First-principles data

NbAl2 intermetallic in I4/mmm, at 9 GPa by PBE (remark: without LO-TO splitting) => top zone-centre optical mode 358 cm-1
tetragonal perovskite TiPbO3, +0.8% biaxial strain in the (001) plane by PBEsol (remark: without LO-TO splitting) => top zone-centre optical mode 631 cm-1 [lab value: unstrained TiPbO3 (tetragonal perovskite, P4mm): highest zone-centre phonon = 626.8 cm⁻¹ (ceramic, 300 K, unpolarised Raman)]